| crystal | space group | case | experimental value | theory | remark | result |
|---|---|---|---|---|---|---|
| LiCd | Fd-3m, no. 227 | in the LiAl lattice | - | PET-OMat-S (machine-learned potential) | without LO-TO splitting | highest zone-center phonon 389 cm-1 |
| rock-salt AgCl | Fm-3m, no. 225 | -0.75% axial strain in the [110] direction | unstrained AgCl (Fm-3m): band gap 3.2 eV (298 K) | DFT (PBEsol) | - | calculated band gap 0.70 eV |
| BaHfAl4 | F-43m | +1% biaxial strain in the (111) plane | - | MACE-MPA-0 (machine-learned potential) | - | energy relative to the unstrained cell 1.721 meV/atom; mean in-plane stress, positive in tension 1.308 GPa |
| MgSnO3 | R3m, no. 160 | (0001) in-plane biaxial strain of +1% | - | rev-vdW-DF2 | without LO-TO splitting | highest zone-center phonon 660 cm-1 |
| Zr3TiS8 | Amm2 | - | - | DFT (PBEsol) | - | volume 19.4 Å³/atom |
| In2PI | P-6m2, no. 187 | - | - | TASK | - | calculated band gap 1.27 eV |
| CoPd2Ni3 | Amm2, no. 38 | (001) in-plane biaxial strain of -1.2% | - | EAM (force field) | - | volume 12.3 Å³/atom |
| InGaNAs | Pmm2 | - | - | PET-OMat-S (machine-learned potential) | - | volume 19.5 Å³/atom |
| TiCo6Si6 | P6/mmm, no. 191 | - | - | DFT (PBEsol) | - | formation energy -0.67 eV/atom |
| GaAlO3 | Cm, no. 8 | - | - | DFT (r2SCAN) | - | formation energy -2.72 eV/atom |
| rhombohedral BiI3 | - | - | band gap 1.73 eV (hexagonal, 298 K) | r2SCAN+rVV10 | - | calculated band gap 2.66 eV |
| Zn5Ge | R32 | - | - | PET-OMat-S (machine-learned potential) | doubtful: it relaxed to a cell whose proportions differ from the given one's by over 8% | volume 16.6 Å³/atom |
| Pb4Sb2S5Te2 | R-3m, no. 166 | -1.6% axial strain in the [1-100] direction | - | DFT (r2SCAN) | - | hole mass (harmonic mean over directions) 0.139 m_e |
| Fe2Ir2O7 | Fd-3m | - | - | PBE+U | - | magnetic moment 0.73 μB/atom |
| Hf2TiN3 | C2/m, no. 12 | +1.2% axial strain in the [001] direction | - | PET-OMAD-S (machine-learned potential) | - | energy relative to the unstrained cell 1.722 meV/atom; uniaxial stress, positive in tension 4.199 GPa |
| SiO2 | Pccn, no. 56 | - | SiO2 (P3221): volume 12.56 Å³/atom (diffraction) | DFT (PBEsol) | - | volume 14.0 Å³/atom |